Calculated properties

With HSE06 hybrid DFT, we obtain for BaCa3Sn2Sb4 in C2 (at 1 GPa) a DOS near E_F (about ±0.2 eV) of 0.264 states/eV per atom.
Calculations on cubic Ta7Ge in Pm-3 with HSE06 hybrid DFT yield a DOS near E_F (about ±0.2 eV) of 0.574 states/eV per atom, a modulus of rigidity (Hill average) of 103.8 GPa, a VRH Young's modulus of 265.6 GPa, an elastic stiffness c11 of 356.9 GPa, an elastic stiffness c12 of 122.7 GPa and an elastic stiffness c44 of 95.75 GPa.
Calculations on trigonal Nb3Si5C8 in P3m1 (P = 2 GPa) with r2SCAN meta-GGA yield a mean atomic volume of 11.7 Å3/atom.
With HSE06 hybrid DFT, we obtain for tetragonal Cs2NaFeClF5 in I4mm a computed band-gap energy of 4.13 eV.
Calculations on alpha-Ga2O3 in R-3c (+2.4% isotropic strain within the (10-10) plane) with GFN1-xTB (tight binding) yield a mean atomic volume of 10.7 Å3/atom. In the lab, unstrained Ga2O3 (C2/m) shows a volume of 10.44 Å³/atom (273 K, diffraction).
With r2SCAN+rVV10, we obtain for Sc2TiZnN in P4/mmm (-4.5% uniaxial strain along [001], other dimensions held) a DOS near E_F (about ±0.2 eV) of 0.509 states/eV per atom.
With r2SCAN meta-GGA, we obtain for orthorhombic TiWB2 in Amm2 a DOS near E_F (about ±0.2 eV) of 0.197 states/eV per atom.
Calculations on tetragonal W5Si3 (+1.6% isotropic strain within the (110) plane) with r2SCAN meta-GGA yield a mean atomic volume of 14.6 Å3/atom.
With DFT (PBEsol), we obtain for tetragonal FeNi4In5 in P4/mmm a formation enthalpy of -0.05 eV/atom.
Calculations on tetragonal Mn2FeCoC4 in I-4 (uniaxial [001] strain of -2.4%) with MACE-MPA-0 (machine-learned potential) yield an energy relative to the unstrained structure of 1.216 meV per atom and an applied uniaxial stress (σ > 0 for tension) of -1.591 GPa.
Calculations on VSn4Te10 in P-3m1 with r2SCAN+D3(BJ) (remark: doubtful: it relaxed to a cell whose proportions differ from the given one's by over 8%) yield a DOS near E_F (about ±0.4 eV) of 0.511 states/eV per atom, a spin polarization near the Fermi level of 27.06 % and a largest single-site spin moment (m_max) of 2.065 Bohr magnetons.
With CAM-B3LYP, we obtain for triclinic KPH in P1 (uniaxial [100] strain of +3%) a computed E_g (direct) of 5.672 eV.
Calculations on rhombohedral RuCo2Ni2Si10 in R3m with r2SCAN meta-GGA yield a cell parameter a of 3.774 Å, a lattice constant c of 47.83 Å, a theoretical density of 5.212 g/cc, a mean distance to the closest neighbouring atom of 2.296 Å, a distance from nickel to the closest atom in its first coordination shell of 2.303 Å and a maximum distance from Ni to its first-shell neighbors of 2.396 Å.
With PBEsol+D3, we obtain for chalcopyrite MgGeP2 (+3% biaxial strain in (001), no Poisson relaxation) an electron band mass of 0.37 m_e.
Calculations on tetragonal Ba2IrO4 in I4/mmm (constrained to the Sr2IrO4 lattice) with DFT (PBEsol) yield an elastic stiffness c33 of 406.1 GPa, an elastic stiffness c44 of 30.76 GPa, a Hill-averaged Poisson ratio of 0.364, a polycrystalline longitudinal sound velocity of 5.651 km/s, a polycrystalline transverse sound velocity of 2.610 km/s and a Debye temperature from elastic constants of 366.9 K.
With optB88-vdW, we obtain for tetragonal CaPdAl2Ge in I4mm a computed band-gap energy of 0.00 eV.
Calculations on tetragonal Ta3Nb4Fe in P4/mmm (non-spin-polarized) with DFT (PBEsol) yield a computed band-gap energy of 0.00 eV.
Calculations on orthorhombic SnTiVN4 in Cmc2_1 with r2SCAN+SOC yield a DOS near E_F (about ±0.4 eV) of 0.298 states/eV per atom.
Calculations on monoclinic Sn4Ge2S3Te3 in Pm with DFT (PBEsol) yield a mean atomic volume of 25.9 Å3/atom.
With DFT (PBEsol), we obtain for trigonal Rb2MoF6 in P-3m1 a DOS near E_F (about ±0.2 eV) of 0.870 states/eV per atom, a spin polarization near the Fermi level of 100 % and a largest single-site spin moment (m_max) of 1.667 Bohr magnetons.
Calculations on tetragonal TiAgPtAl in I-4m2 (constrained to the TiCoPtAl lattice) with DFT (PBEsol) yield a computed band-gap energy of 0.00 eV.
Calculations on monoclinic WO3 in P2_1/c (+1.5% isotropic strain within the (010) plane) with DFT (PBEsol) yield an electron band mass of 0.35 m_e. Experimentally, unstrained WO3 (P21/c) has an electron mass of 0.9 m_e (298 K, approximate value).
With SCAN, we obtain for triclinic Sc2Si4O11 in P-1 (remark: doubtful: it includes the strain energy of another functional's geometry) a formation enthalpy of -3.21 eV/atom.
With r2SCAN meta-GGA, we obtain for monoclinic Fe2PdPtTe8 in C2/m a net magnetic moment μ of 0.19 μB per atom.
With r2SCAN meta-GGA, we obtain for hexagonal GdPdGe in P-62m (remark: without LO-TO splitting) a highest phonon wavenumber at q = 0 (without LO–TO splitting) of 191 cm⁻¹.
With PET-OMAD-S (machine-learned potential), we obtain for hexagonal Nb2GaSi in P6_3/mmc a mean atomic volume of 17.3 Å3/atom.
With mTASK, we obtain for C8H18N2O4 in C2/m (remark: doubtful) a hole effective mass (harmonic mean over directions) of 4.216 m_e.
With r2SCAN meta-GGA, we obtain for ZrCrSi4C6 in Pmm2 (-3% uniaxial strain along [001]) a DOS near E_F (about ±0.4 eV) of 0.136 states/eV per atom, a spin polarization near the Fermi level of 58.20 %, a largest single-site spin moment (m_max) of 2.098 Bohr magnetons, an energy relative to the unstrained structure of 8.047 meV per atom and an applied uniaxial stress (σ > 0 for tension) of -7.245 GPa.
Calculations on monoclinic CoCu6Al7 in P2/m (+1.5% isotropic strain within the (001) plane) with DFT-LDA (remark: doubtful: the k-mesh, or the interpolation on it, may be too coarse) yield a DOS near E_F (about ±0.4 eV) of 0.275 states/eV per atom.
With DFT (PBEsol), we obtain for orthorhombic CaMgW4O10 in Amm2 (constrained to the CaMgV4O10 lattice) a DOS near E_F (about ±0.4 eV) of 0.240 states/eV per atom.
With rMS-RPBEl, we obtain for monoclinic CdAl4Se7 in C2/c (remark: doubtful: it includes the strain energy of another functional's geometry) a formation enthalpy of -0.73 eV/atom.
Calculations on orthorhombic Hf2TiSiO8 in Cmm2 (-1% isotropic strain within the (001) plane) with DFT (PBEsol) (remark: without LO-TO splitting) yield a highest phonon wavenumber at q = 0 (without LO–TO splitting) of 853 cm⁻¹.